First-principles data

hybrid DFT (HSE06) gives hexagonal LiTaO$_2$ [P6$_3$/mmc] a calculated smallest valence-to-conduction band separation at the same k-point of 2.71 eV and a calculated E$_{gap}$ with SO coupling of 2.47 eV. hybrid DFT (HSE06) gives chalcopyrite AgInS$_2$ [I$\bar{4}$2d] a calculated smallest valence-to-conduction band separation at the same k-point of 1.47 eV. Experimentally, it has a band gap of 1.9 eV (chalcopyrite). hybrid DFT (HSE06) gives monoclinic LaTaO4 [P21/c] a calculated smallest valence-to-conduction band separation at the same k-point of 5.17 eV. hybrid DFT (HSE06) predicts that CsSn2(AsO4)3 [R-3c] has a calculated smallest valence-to-conduction band separation at the same k-point of 4.25 eV. hybrid DFT (HSE06) predicts that polar corundum FeGaO$_3$ has a calculated smallest valence-to-conduction band separation at the same k-point of 3.84 eV, a density ρ of 5.85 g/cm^3 and a formation energy ΔE$_{cp}$ relative to the most competing phases of 36 meV per atom. As measured, FeGaO3 (phase not stated) has a density of 5.53 g/cm³ (Ga(2-x)Fe(x)O3 with x about 1, orthorhombic). As measured, FeGaO3 (rhombohedral, R3c) has a band gap of 2.26 eV (film, nanostructure, UV-vis absorption). hybrid DFT (HSE06) predicts that rutile ZnF$_2$ has a calculated smallest valence-to-conduction band separation at the same k-point of 6.18 eV. When it is measured, the band gap is 7.0 eV. hybrid DFT (HSE06) predicts that perovskite CaCrO$_3$ has a calculated smallest valence-to-conduction band separation at the same k-point of 2.34 eV, a density ρ of 4.48 g/cm^3 and a formation energy ΔE$_{cp}$ relative to the most competing phases of 64 meV per atom. hybrid DFT (HSE06) predicts that hexagonal Ca$_3$(BO$_3$)P [P6$_3$/mmc] has a calculated smallest valence-to-conduction band separation at the same k-point of 3.30 eV. hybrid DFT (HSE06) predicts that orthorhombic SrCaPb [Pnma] has a calculated smallest valence-to-conduction band separation at the same k-point of 0.65 eV and a calculated E$_{gap}$ with SO coupling of 0.43 eV. r²SCANh predicts that anti-Ruddlesden–Popper Ca4As2O [I4/mmm] has a calculated smallest valence-to-conduction band separation at the same k-point of 2.33 eV, a density ρ of 3.42 g/cm^3 and a formation energy ΔE$_{cp}$ relative to the most competing phases of -53 meV per atom. hybrid DFT (HSE06) predicts that K5Sc3F14 [P4/mnc] has a calculated smallest valence-to-conduction band separation at the same k-point of 8.94 eV. hybrid DFT (HSE06) gives double perovskite Sr$_2$YNbO$_6$ a calculated smallest valence-to-conduction band separation at the same k-point of 4.92 eV and a calculated E$_{gap}$ with SO coupling of 4.89 eV. Experimentally, it has a band gap of 3.9 eV (powder, diffuse reflectance). hybrid DFT (HSE06) predicts that orthorhombic ErMnO$_3$ (remark: 4f levels left out) has a calculated smallest valence-to-conduction band separation at the same k-point of 2.87 eV. In the lab, ErMnO3 (P63cm) shows an optical gap of 1.35 eV (powder, absorption edge). hybrid DFT (HSE06) gives monoclinic OsAsTe [P2$_1$/c] a calculated smallest valence-to-conduction band separation at the same k-point of 1.62 eV. hybrid DFT (HSE06) predicts that orthorhombic MgMo$_2$O$_5$ [Cmcm] has a calculated smallest valence-to-conduction band separation at the same k-point of 2.04 eV. hybrid DFT (HSE06) gives BaAg2SiS4 [I-42m] a calculated smallest valence-to-conduction band separation at the same k-point of 2.58 eV. Experiment gives it a smallest direct gap of 2.7 eV (powder, diffuse reflectance).